Calculated properties

When ThCo2AsN (Cmcm) is calculated with r2SCAN, the calculated energy band gap is 0.0 eV.
When SnICl (Pmmn, #59) is calculated with rev-vdW-DF2, the calculated energy band gap is 1.8 eV.
We ran HSE06 on Sn₈Ga₆Cd₂CuCsTe₈ (R-3m, #166) and found that its calculated energy band gap is 0.0 eV.
When GaLiSiTeSe₃ (P1, #1) is calculated with HSE06, the calculated energy band gap is 2.9 eV.
We ran r2SCAN on Zr6Os4Hg3 (I4/mmm) and found that its calculated energy band gap is 0.0 eV.
When AlZn₇Cu₁₆NdGe₇S₃₂ (Cm, #8) is calculated with B3LYP (remark: 4f levels left out), the calculated energy band gap is 1.6 eV.
When ZrThBa₂O₆ (P2₁/c, #14) is calculated with an optimally tuned hybrid with spin-orbit coupling, the calculated energy band gap is 5.8 eV.
When Ta₂MgO₆ (P-31m, #162) is calculated with HSE06, the calculated energy band gap is 5.2 eV. As measured, Ta2MgO6 (P42/mnm) has a band gap of 4.28 eV (absorption edge in optical transmission).
When MgBa₃₅O₃₆ (P3m1, #156) is calculated with r²SCAN0, the calculated energy band gap is 4.9 eV.
When AlGa₇Li₅NaSb₂Te₁₂ (P1, #1) is calculated with DD-r²SCANH with spin-orbit coupling, the calculated energy band gap is 2.0 eV.
We ran r2SCAN on RhZrGe (F-43m, #216) and found that its calculated energy band gap is 0.0 eV.
When BiRh (Cmcm, #63) is calculated with PBEsol, the calculated energy band gap is 0.0 eV. When BiRh (B8_1, P63/mmc) is measured, the band gap is 0 eV (a metal, no gap).